Computed values

At the DFT (PBE) level, ZrSiC2 (space group P63mc) shows an effective mass of electrons of 0.21 m_0.

At the DFT-LDA level, the anatase-type zirconia (110) surface (4.2-Å-thick slab) shows a γ_surf of 2.03 J/m². Experiment gives ZrO2 (phase not stated) a mean surface energy of 0.6 J/m².

At the DFT (PBE) level, the MoCrSi2 (001) surface (space group P21, #4) (14.1-Å-thick slab) (remark: doubtful: it includes the strain energy of another functional's geometry) shows a γ_surf of 2.21 J/m².

At the DFT (r2SCAN) level, Mg3ZnCd2Te6 (space group P31m, #157) shows an effective mass of electrons of 0.14 m_0.

According to optB86b-vdW, the (001) surface of RuNiGeSi (space group P21/m) (19.4 Å film) has a vacuum work function of 4.66 eV.

According to HSE06@PBE, the rutile hafnium oxide (001) surface (space group P42/mnm, #136) (4.8-Å-thick slab) has a calculated band gap of 4.11 eV. In experiments on bulk HfO2 (phase not stated), the band gap is 5.68 eV.

At the DFT (PBEsol) level, the Na2ZnHfO4 (010) surface (space group C2/m, #12) (7.8-Å-thick slab) shows a VBM depth below vacuum of 4.12 eV.

According to revTPSS, the (11-20) surface of Cd2SSe (space group P3m1) (8.6 Å film) has a CBM depth below vacuum of 4.16 eV.

At the DFT (r2SCAN) level, Sb2NbAsO10 (space group Amm2) shows an orientationally averaged effective hole mass (harmonic average) of 1.820 m_0.

According to DFT-LDA, a neutral C vacancy (site 2 of 2) in graphite (C) (space group P63/mmc) (under +3% of biaxial strain in the (0001) plane, 48-atom cell) has a calculated HOMO-LUMO gap of 0.000 eV.

At the HSE06@PBE level, cubic lead fluoride shows a calculated smallest valence-to-conduction band gap at the same k-point of 5.893 eV. When PbF2 (Fm-3m) is measured, the band gap is 5.84 eV (298 K, reflectance).

At the SevenNet-l3i5 (machine-learned potential) level, In2Ga2AlAs5 (space group Cm, #8) shows a lowest q = 0 optical phonon frequency ν_opt (minus sign if imaginary) of 54.41 cm^-1.

According to DFT (PBE), the rhombohedral antimony (11-20) surface (6.6-Å-thick slab) has an average nearest-neighbor distance of 2.806 Å, a film thickness (nucleus to nucleus) of 4.105 Å and a minimum interatomic distance of 2.700 Å.

According to DFT (PBE), the (11-20) surface of ScZnAlO4 (space group R3m) (4.8 Å film) (remark: doubtful: it includes the strain energy of another functional's geometry) has a γ_surf of 1.42 J/m².

At the DFT (r2SCAN) level, O substituting for F (2-fold site) in KNaMg2F6 (space group P4/mmm) (16.7% O) shows a net μ_spin per cell of 1 μB and a maximum local spin moment of 0.835 μB.

According to AM05, CaCd2Sb2 (space group C2/m) has a volume per atom of 27.7 Å^3/atom. In the lab, CaCd2Sb2 (P-3m1) shows a volume of 28.44 Å³/atom (diffraction).